Computed values

Compound & Symmetry & Case & Theory & Cell volume per atom [Å³/atom] & experimental value \\
\hline
tetragonal Ta4V3W & P4/mmm, no. 123 & - & PET-OMAD-S (machine-learned potential) & 15.7 & - \\
Mg3Cu4Sn & I4/mmm & - & DFT (PBEsol) & 15.3 & - \\
Hf3VO8 & Pm & - & DFT (PBEsol) & 19.1 & - \\
cubic Li3Ge & Fm-3m, no. 225 & - & GAM & 16.2 & - \\
rhombohedral AgZnSeH & R-3m, no. 166 & - & PBEsol+D3(BJ) & 15.3 & - \\
orthorhombic TaNiGa & Cmcm, no. 63 & -2% (010) biaxial strain & MACE-MPA-0 (machine-learned potential) & 14.3 & - \\
tetragonal Lu2NiGa & P4/mmm, no. 123 & - & SG4 & 19.0 & - \\
Mn2Al3Ga3 & C222 & +2.4% biaxial strain in the (001) plane & PET-OMat-S (machine-learned potential) & 14.8 & - \\
tetragonal Ni2AuZn & P4/mmm, no. 123 & at 7.5 GPa & DFT-LDA & 11.8 & - \\
monoclinic C10H2Cl2O2S2 & P21/c, no. 14 & at 6 GPa & r2SCAN+D3(BJ) & 11.2 & C10H2Cl2O2S2 (P21/c) at ambient pressure: volume 14.55 Å³/atom (100 K, diffraction) \\
rhombohedral Cd5Zn2Se2Te5 & R3m, no. 160 & - & Stillinger-Weber (force field) & 30.4 & - \\
monoclinic Pt2Pd5 & C2/m, no. 12 & -1% (001) biaxial strain & DFT (r2SCAN) & 15.0 & - \\